Calculated properties

Calculations on NbPtCu4 [F-43m] (-0.8% biaxial strain in the (110) plane) with PBEsol yield a wavenumber of the lowest-lying optical phonon at the Brillouin zone centre (negative if imaginary) of 100.3 cm^-1.
Calculations on Mg2ZrRh4Ge [P4/mmm] with rVV10 yield a calculated electronic band gap of 0.00 eV.
With LDA, we obtain for orthorhombic yttrium indate a me* of 0.39 m_e.
Calculations on Zn4STe3 [I-42m] with PBEsol yield a ΔEf of -0.48 eV atom⁻¹.
Calculations on Au2AgAl [Immm] with LDA yield an average DOS within approximately ±0.2 eV of the Fermi level of 0.282 states/eV per atom and a mean Fermi speed of 10.46 10⁵ m/s.
With r²SCAN, we obtain for HfTa3C2N2 [P3m1] an average DOS within approximately ±0.2 eV of the Fermi level of 0.371 states/eV per atom.
Calculations on hexagonal cadmium(II) selenide with LDA yield a cell volume per atom of 27.6 Å^3/atom. When it is measured, the volume is 28.05 Å³/atom (diffraction).
Calculations on SrCaSb [I4/mmm] (at 8 GPa) with r²SCAN yield a cell volume per atom of 29.3 Å^3/atom.